{"compound": "vacancy-ordered double perovskite Cs2PdI6", "method": "DFT-r2SCAN", "average volume per atom [A^3/atom]": 42.5}
{"compound": "CsAgHgSe2", "space_group": "I-4m2", "method": "PET-OMat-S+D3(BJ) (machine-learned potential)", "average volume per atom [A^3/atom]": 28.4}
{"compound": "K2AcScSe4", "space_group": "P2/m, No. 10", "method": "DFT-HSE06", "average volume per atom [A^3/atom]": 30.6}
{"compound": "In2AlP3", "space_group": "P-3m1, No. 164", "method": "vdW-DF3-opt2", "average volume per atom [A^3/atom]": 19.3}
{"compound": "BaPtGa", "space_group": "P63/mmc, No. 194", "method": "SevenNet-l3i5 (machine-learned potential)", "average volume per atom [A^3/atom]": 27.7}
{"compound": "MgHg3Te4", "space_group": "P-4m2", "method": "N12", "average volume per atom [A^3/atom]": 34.8}
{"compound": "CoWF6", "space_group": "R-3", "method": "DFT-HSE06", "average volume per atom [A^3/atom]": 14.2}
{"compound": "Mg3PtAl3Ge2", "space_group": "P-62m, No. 189", "method": "r2SCAN+rVV10", "average volume per atom [A^3/atom]": 17.4}
{"compound": "Ba2SnSbO6", "space_group": "Fm-3m, No. 225", "method": "MACE-MPA-0 (machine-learned potential)", "average volume per atom [A^3/atom]": 15.2}
{"compound": "ordered W0.5Mo0.5Ru", "space_group": "Cmmm, No. 65", "method": "DFT-r2SCAN", "average volume per atom [A^3/atom]": 14.7}
{"compound": "KNaCd2Bi2", "space_group": "P4mm, No. 99", "method": "DFT-r2SCAN", "average volume per atom [A^3/atom]": 31.9}
{"compound": "Cu2TeI3Br3", "space_group": "P1, No. 1", "method": "PET-OMat-S+D3(BJ) (machine-learned potential)", "average volume per atom [A^3/atom]": 30.7}
{"compound": "Rb2ZnO2", "space_group": "I4/mmm, No. 139", "method": "DFT-PBEsol", "average volume per atom [A^3/atom]": 22.5, "measured": "Rb2ZnO2 (P21/c): volume 21.15 Å³/atom (diffraction)"}
{"compound": "LaOsSi3", "space_group": "I4mm", "system": "-3% biaxial strain in the (001) plane", "method": "SCAN", "average volume per atom [A^3/atom]": 17.4}
{"compound": "Al5N4P", "space_group": "I-4m2, No. 119", "method": "DFT-HSE06", "average volume per atom [A^3/atom]": 12.0}
{"compound": "TaCu5", "space_group": "Cmmm, No. 65", "method": "r2SCAN+rVV10", "average volume per atom [A^3/atom]": 12.6}
{"compound": "V3W5", "space_group": "Im-3m", "system": "+1.5% biaxial strain in the (110) plane", "method": "DFT-HSE06", "average volume per atom [A^3/atom]": 14.9}
{"compound": "Mo6B3C", "space_group": "Amm2, No. 38", "method": "r2SCAN+SOC", "average volume per atom [A^3/atom]": 11.2}
{"compound": "WVS3Te", "space_group": "P3m1, No. 156", "method": "SCAN+rVV10", "average volume per atom [A^3/atom]": 19.5}
{"compound": "Na2PbSnCl6", "space_group": "R3", "method": "DFT-PBEsol", "average volume per atom [A^3/atom]": 28.0}
{"compound": "Mg3MoN4", "space_group": "Pmn21", "method": "HISS+SOC", "average volume per atom [A^3/atom]": 12.6}
{"compound": "CaHgBr2", "space_group": "R-3m, No. 166", "method": "DFT-HSE06", "average volume per atom [A^3/atom]": 46.8}
{"compound": "hcp Ru", "space_group": "P63/mmc", "system": "+1.5% uniaxial strain along [0001]", "method": "DFT-PBEsol", "average volume per atom [A^3/atom]": 13.4, "measured": "unstrained Ru (P63/mmc): volume 13.57 Å³/atom (diffraction)"}
{"compound": "cubic BaSnO3", "space_group": "Pm-3m, No. 221", "method": "PET-MAD-S 1.6 (machine-learned potential)", "average volume per atom [A^3/atom]": 14.1, "measured": "volume 13.87 Å³/atom (diffraction)"}
{"compound": "half-Heusler NbIrGe", "method": "DFT-PBEsol", "average volume per atom [A^3/atom]": 17.6, "measured": "NbIrGe (Pnma): volume 15.52 Å³/atom (diffraction)"}
{"compound": "SnPbS4", "space_group": "P3m1, No. 156", "system": "2 + 2 superlattice", "method": "r2SCAN+rVV10", "average volume per atom [A^3/atom]": 23.8}
{"compound": "BaB2HfO6", "space_group": "R-3, No. 148", "system": "+2% uniaxial strain along [11-20]", "method": "DFT-r2SCAN", "average volume per atom [A^3/atom]": 13.1, "measured": "unstrained BaB2HfO6 (R3c): volume 13.00 Å³/atom (295 K, diffraction)"}
{"compound": "BaAuGa2Si", "space_group": "I4mm, No. 107", "method": "MS2", "average volume per atom [A^3/atom]": 21.7}
{"compound": "Mg2Cu3Sb", "space_group": "P-3m1", "method": "DFT-PBEsol", "average volume per atom [A^3/atom]": 15.9}
{"compound": "ordered Ga0.4Al0.6N", "space_group": "I4/mmm, No. 139", "method": "PET-MAD-S 1.6 (machine-learned potential)", "average volume per atom [A^3/atom]": 8.7}
{"compound": "Sb2AsS2", "space_group": "C2/m", "system": "at 3 GPa", "method": "SCAN+rVV10", "average volume per atom [A^3/atom]": 22.7, "measured": "Sb2AsS2 (C2/m) at ambient pressure: volume 24.04 Å³/atom (diffraction)"}
{"compound": "Ca4GeS5", "space_group": "I4, No. 79", "method": "DFT-PBEsol", "average volume per atom [A^3/atom]": 22.0}